AlB2-type CrB<sub>2</sub>, biaxially strained by +2% in the (0001) plane, cell otherwise fixed by DFT-PBEsol -> density of states within about 0.2 eV of the Fermi level 0.936 states/eV per atom, mean Fermi velocity 2.475 10⁵ m/s, spin polarisation near the Fermi level 60.25 %, largest spin moment on one atom 0.663 μB, energy relative to the unstrained cell 13.63 meV/atom, mean in-plane stress, positive in tension 14.08 GPa [experimental value: CrB2 (P6/mmm): ordered moment = 0.5 μB (for Cr, in a cycloidal order, by neutron scattering, on a very thin sample)]
orthorhombic Ta<sub>2</sub>Al<sub>3</sub> [Cmcm] by OFR2 -> density of states within about 0.2 eV of the Fermi level 0.576 states/eV per atom
rhombohedral Sc<sub>4</sub>PtPd<sub>2</sub>Zn [R-3m] by mBEEF -> density of states within about 0.2 eV of the Fermi level 0.644 states/eV per atom
tetragonal Sc<sub>4</sub>ZrN<sub>5</sub> [I4/m], same cell size and shape as Y<sub>4</sub>ZrN<sub>5</sub> by WC -> density of states within about 0.2 eV of the Fermi level 0.183 states/eV per atom
orthorhombic VPd<sub>2</sub> [Immm], biaxially strained by +2% in the (010) plane, cell otherwise fixed by DFT-HSE06 -> density of states within about 0.2 eV of the Fermi level 0.680 states/eV per atom, mean Fermi velocity 5.019 10⁵ m/s, energy relative to the unstrained cell 14.40 meV/atom, mean in-plane stress, positive in tension 7.771 GPa
tetragonal CrPt<sub>5</sub> [P4/mmm], under biaxial strain of -0.5% in the (001) plane by WC -> density of states within about 0.2 eV of the Fermi level 1.200 states/eV per atom, spin polarisation near the Fermi level 3.90 %, largest spin moment on one atom 0.381 μB
orthorhombic Li<sub>3</sub>Ag<sub>2</sub>Cu [Amm2], under biaxial strain of -3% in the (001) plane by DFT-HSE06 -> density of states within about 0.2 eV of the Fermi level 0.265 states/eV per atom
tetragonal TiCo<sub>5</sub>Al<sub>4</sub> [P4/mmm], +3% [110] uniaxial strain, lateral dimensions fixed by DFT-r2SCAN -> density of states within about 0.2 eV of the Fermi level 0.436 states/eV per atom, spin polarisation near the Fermi level 57.58 %, largest spin moment on one atom 0.772 μB
tetragonal Mg<sub>5</sub>Ru<sub>4</sub>In [P4/mmm] by DFT-r2SCAN -> density of states within about 0.2 eV of the Fermi level 0.863 states/eV per atom, shear modulus (Hill average) 43.33 GPa, Young's modulus (Hill average) 112.3 GPa, elastic constant C11 124.7 GPa, elastic constant C12 94.56 GPa, elastic constant C13 69.14 GPa
tetragonal Sr<sub>2</sub>Zn<sub>3</sub>Al<sub>5</sub> [P-4m2] by DFT-r2SCAN (remark: doubtful) -> density of states within about 0.2 eV of the Fermi level 0.325 states/eV per atom
monoclinic TiTa<sub>2</sub>W<sub>4</sub> [C2/m] by DFT-PBEsol -> density of states within about 0.2 eV of the Fermi level 0.759 states/eV per atom
orthorhombic Au<sub>6</sub>In<sub>2</sub>SnSb [Pmm2] by MGGAC -> density of states within about 0.2 eV of the Fermi level 0.360 states/eV per atom
tetragonal MoPt<sub>3</sub>Si<sub>2</sub> [P4/mmm] by r2SCAN-L -> density of states within about 0.2 eV of the Fermi level 0.664 states/eV per atom
rhombohedral Mg<sub>2</sub>PdCu<sub>3</sub> [R-3m], same cell size and shape as Mg<sub>2</sub>NiCu<sub>3</sub> by DFT-r2SCAN -> density of states within about 0.2 eV of the Fermi level 0.297 states/eV per atom
hexagonal BaGe<sub>2</sub> [P6/mmm] by DFT-HSE06 -> density of states within about 0.2 eV of the Fermi level 0.440 states/eV per atom
tetragonal Pd<sub>6</sub>BiTe<sub>2</sub> [I4mm] by TM -> density of states within about 0.2 eV of the Fermi level 0.572 states/eV per atom